Simulation summary

Calculations on Zr$_{3}$S$_{2}$Se$_{2}$Te$_{2}$ (P$\bar{3}$m1) ((0001)-plane biaxial strain: -2%) with r2SCAN+D3(BJ) yield a (0001) out-of-plane strain of 1.035 %.

Calculations on K$_{2}$ZrPoO$_{6}$ (Fm$\bar{3}$m) with PET-MAD-S 1.6 (machine-learned potential) yield a V/N of 14.1 Å³/atom.

With PBE0, we obtain for Mg$_{3}$Zn$_{2}$S$_{2}$Te$_{3}$ (Imm2) a computed VBM–CBM gap of 3.09 eV.

With PBEsol, we obtain for scandium chromium carbide (ScCr$_{4}$C$_{4}$) (I4/m) (fixed YCr$_{4}$C$_{4}$ cell) an average distance from each atom to its closest neighbor of 1.964 angstrom and an avg. NN distance at the Sc site (8 neighbors) of 2.544 angstrom.

Calculations on K$_{2}$MgGeS$_{4}$ (I$\bar{4}$2m) with PET-MAD-S 1.6 (machine-learned potential) (remark: without LO-TO splitting) yield a highest Γ-point phonon frequency of 393 cm^-1.

Calculations on moganite (SiO2) (C2/c) (-1.5% uniaxial strain along [100]) with PBEsol yield a computed lowest direct band-gap energy E$_{dir}$ of 5.906 eV. Experimentally, unstrained SiO2 (P42/mnm) has an optical gap of 8.75 eV (single crystal, 290 K, optical absorption threshold).

Calculations on the Nb-Co-Cu compound NbCoCu$_{4}$ (F$\bar{4}$3m) with rMS-RPBEl yield a DOS near E$_{F}$ (about ±0.2 eV) of 0.402 states/eV per atom.

Calculations on Ir3PtPd3Al (C2/c) with PET-OMat-S (machine-learned potential) yield a V/N of 14.8 Å³/atom.

With LDA, we obtain for PtWS4 (R-3m) a DOS near E$_{F}$ (about ±0.2 eV) of 0.206 states/eV per atom.

With LDA, we obtain for CuPS$_{3}$ (P4$_{2}$/mnm) (P = 1 GPa) (remark: doubtful: the result may have an error that comes from the set-up or the analysis) a conduction-band effective mass of 1.92 mₑ.

Calculations on Y2Cu2In (P4/mbm) (+1.6% uniaxial strain along [110]) with r2SCAN yield a V/N of 21.2 Å³/atom.

With DSH, we obtain for strontium lanthanum scandium oxide (SrLaScO$_{4}$) (I4mm) a computed lowest direct band-gap energy E$_{dir}$ of 6.108 eV.